Simulation summary

r²SCAN+rVV10 gives Cs4AgAuAs2 in C2/m, #12 a mean electron mass of 0.39 electron masses.
r²SCAN+rVV10 gives Ag(NH3)Br in P21/m, #11 a volume of 13.3 Å³ per atom. Measurements on it find a volume of 13.75 Å³/atom (100 K, diffraction).
DFT (r2SCAN) predicts that LaPd2Sn2 in P4/nmm, #129 has an energy of formation of -0.86 eV per atom.
DFT (r2SCAN) predicts that Ni14GeAs in P4/mmm, #123 has a mean Bader charge (Ni) of 0.00 e, a mean Bader charge (Ge) of 0.16 e and a mean Bader charge (As) of -0.18 e.
DFT (r2SCAN) predicts that SrNi3P3 in Pm-3n has a reflectance (450 nm) of 56 %, a reflectance (550 nm) of 69 %, a reflectance (633 nm) of 76 % and a reflectance (650 nm) of 77 %.
DFT (r2SCAN) gives LaRh6As4 in P-6m2, #187 a mean Bader charge (La) of 1.58 e, a mean Bader charge (Rh) of -0.21 e and a mean Bader charge (As) of -0.08 e.
DFT (r2SCAN) predicts that Nb3CoC in Cmcm, #63 has a volume of 14.2 Å³ per atom.
DFT (r2SCAN) predicts that Mg2NbBO6 in Pnma, #62 has a field gradient Vzz (Mg) of -0.65 ×10²¹ V/m², a field gradient's asymmetry (Mg) of 0.80, a quadrupole coupling size (Mg) of 3.13 MHz, a highest NQR line (Mg) of 0.855 MHz, a field gradient Vzz (Nb) of 9.83 ×10²¹ V/m² and a field gradient's asymmetry (Nb) of 0.71.